Calculated properties

[MACE-MPA-0 (machine-learned potential)] erbium orthoniobate (I-4m2): wavenumber of the lowest-lying optical phonon at the Brillouin zone centre (negative if imaginary) = -136.1 cm-1
[PBEsol] Hg2BiBr (P3m1) (remark: doubtful: it includes the strain energy of another functional's geometry): formation energy from the elements = -0.10 eV/atom
[r²SCAN] M'-yttrium orthotantalate (P2/c), initial space group Pc: relative energy E_rel (reference: P2/c structure) = 0.00 meV atom⁻¹
[SevenNet-0 (machine-learned potential)] ScBN2 (P4/mmm), at 6 GPa: volume per atom = 9.4 Å^3/atom
[PBEsol] SiGe (P3m1), +1% biaxial strain in the (0001) plane: strain perpendicular to the (0001) plane = -0.361 %
[WC] Ba2TiSnO6 (P4/mmm): calculated direct band gap = 2.530 eV
[RPBE] CuGaAsCl, isolated sheet: calculated bandgap energy = 0.00 eV
[EAM (force field)] Co2Cu3 (R-3m) (remark: without LO-TO splitting): maximum zone-center phonon frequency (no LO-TO splitting) = 291 cm-1
[PET-OMAD-S (machine-learned potential)] cuprite (red copper oxide), at 6 GPa: volume per atom = 12.0 Å^3/atom; vs measured: Cu2O (Pn-3m) at ambient pressure: volume 12.96 Å³/atom (diffraction)
[rSCAN] L12-ordered Fe3Pt: N(E) within ~0.2 eV of E_F = 0.978 states/eV per atom, ⟨v_F⟩ = 3.056 10⁵ m/s, spin polarization near the Fermi level = -78.46 %, largest single-site spin moment (m_max) = 3.035 μB; vs measured: ordered moment 2.7 μB (ordered fcc, for Fe)
[PBE] MgZnO2 (Pmn21), +3% uniaxial strain along [001]: unit cell dimension a = 3.272 angstrom, unit-cell edge length b = 5.622 angstrom, cell parameter along the c axis = 5.398 angstrom, calculated density = 4.069 g/cm3, mean nearest-neighbour distance = 1.995 angstrom, shortest Zn nearest-neighbour distance = 2.002 angstrom
[vdW-DF-C09] WMoO6 (Amm2), +1.5% biaxial strain in the (001) plane: strain energy = 7.919 meV atom⁻¹, mean in-plane stress (negative in compression) = 6.941 GPa
[r²SCAN] Y2ScInN4 (C2/m), +1.2% uniaxial strain along [001]: calculated bandgap energy = 1.31 eV
[r²SCAN] zinc selenogallate (I-4), cell parameters taken from CdGa2Se4: effective mass of electrons = 0.16 m_e
[MACE-MPA-0 (machine-learned potential)] Pb5OS4 (I4/mmm): formation energy from the elements = -0.58 eV/atom
[PET-OMat-S (machine-learned potential)] ordered PtGe0.125Si0.875 (Pm), biaxial ε_∥ = -0.75%, (010) plane: volume per atom = 15.4 Å^3/atom